triclinic yttrium niobate (space group P-1) was studied in DFT (PBE) (remark: doubtful: it includes the strain energy of another functional's geometry), where its formation energy equals -3.13 eV/atom.

Within DFT-LDA, rock-salt silver(I) fluoride (space group Fm-3m) (+0.5% biaxial strain in the (110) plane) is found to have a mean Fermi velocity of 2.243 10⁵ m/s, an energy relative to the unstrained cell of -0.081 meV/atom and a mean in-plane stress, positive in tension of -0.135 GPa.

Within DFT (PBEsol), L12 Ni3Fe (at 5 GPa) is found to have a lowest optical phonon at the zone centre (negative if imaginary) of 217.9 cm⁻¹.

Within PET-OMat-S (machine-learned potential), cubic zirconium nitride fluoride (space group F-43m) (-1% uniaxial strain along [001]) is found to have an energy relative to the unstrained cell of 1.335 meV/atom and a uniaxial stress, positive in tension of -3.693 GPa.

hexagonal Ta3Cr2AlB5 (space group P6_3/mmc) was studied in DFT (PBE), where its magnetic moment equals 0.00 μB/atom.

Within PBEsol+D3(BJ), AlGa5N6 (space group P-6m2) is found to have a calculated smallest direct gap of 1.659 eV.

rock-salt hafnium mononitride (space group Fm-3m) was studied in DFT-LDA, where its volume equals 11.1 Å³/atom. In the lab, HfN (Fm-3m) shows a volume of 11.53 Å³/atom (diffraction).

Within PW91, rhombohedral BaTiPCl (space group R3m) (on the lattice of BaHfPCl) is found to have a calculated band gap of 0.00 eV.

Within PET-OMat-S (machine-learned potential), rhombohedral GaAlPSb (space group R3m) (+1.5% biaxial strain in the (10-10) plane) is found to have an energy relative to the unstrained cell of 4.030 meV/atom and a mean in-plane stress, positive in tension of 1.699 GPa.

Within DFT (PBEsol), Si4C3Ge (space group P63mc) is found to have a density of states within about 0.4 eV of the Fermi level of 0.211 states/eV per atom.

SnO (space group Pmn21) (-2.4% biaxial strain in the (010) plane) was studied in rVV10, where its energy relative to the unstrained cell equals 5.360 meV/atom and its mean in-plane stress, positive in tension equals -1.921 GPa.

tetragonal calcium selenogallate (space group I-4) was studied in PET-OMAD-S (machine-learned potential), where its volume equals 25.4 Å³/atom. Experimentally, CaGa2Se4 (Fddd) has a volume of 25.00 Å³/atom (diffraction).

Within EAM (force field), tetragonal NiCo2AgAl2 (space group P-4m2) (remark: doubtful: it relaxed to a cell whose proportions differ from the given one's by over 8%) is found to have an elastic constant C44 of 29.89 GPa.

M'-yttrium tantalate was studied in DFT (PBEsol), where its shortest distance from Ta to another atom equals 1.876 Å.

cubic K3Bi (space group Fm-3m) (-1% uniaxial strain along [110]) was studied in GLLB-SC, where its calculated smallest direct gap equals 1.841 eV.

orthorhombic GaAl6NAs6 (space group Imm2) was studied in PET-OMAD-S+D3(BJ) (machine-learned potential), where its volume equals 19.9 Å³/atom.

Within r2SCAN meta-GGA, MgSnN2 (space group P3m1) (remark: without LO-TO splitting) is found to have a highest zone-center phonon of 676 cm-1.

wurtzite AlP (space group P63mc) was studied in PBE+D2, where its calculated smallest direct gap equals 2.395 eV. Measurements on AlP (F-43m) find a smallest direct gap of 3.6 eV (298 K).

tetragonal PZO (space group P4mm) (+2% biaxial strain in the (001) plane, other dimensions held) was studied in DFT (PBEsol), where its lowest optical phonon at the zone centre (negative if imaginary) equals -65.43 cm⁻¹.

Within HSE06 hybrid DFT, cubic Cs2InTiH6 (space group Fm-3m) is found to have a magnetic moment of 0.10 μB/atom.

Within DFT-LDA, gamma-indium monoselenide is found to have a volume of 28.2 Å³/atom.

Within DFT (PBE), tetragonal ordered GaTe0.5Se0.5 (space group P4/mbm) is found to have a density of 5.463 g/cm³, a mean distance to the nearest neighbour of 2.662 Å, a lattice constant a of 8.023 Å and a lattice constant c of 6.536 Å.

CuGaS2 (space group P3m1) (-3% biaxial strain in the (0001) plane) was studied in r2SCAN meta-GGA (remark: doubtful), where its density of states within about 0.2 eV of the Fermi level equals 0.030 states/eV per atom.

rhombohedral BiSe3 (space group R3m) was studied in DFT (PBEsol), where its density equals 7.515 g/cm³, its mean distance to the nearest neighbour equals 2.911 Å, its lattice constant a equals 3.902 Å, its lattice constant c equals 22.41 Å and its mean distance from the Se site to its 6 nearest neighbours equals 2.923 Å.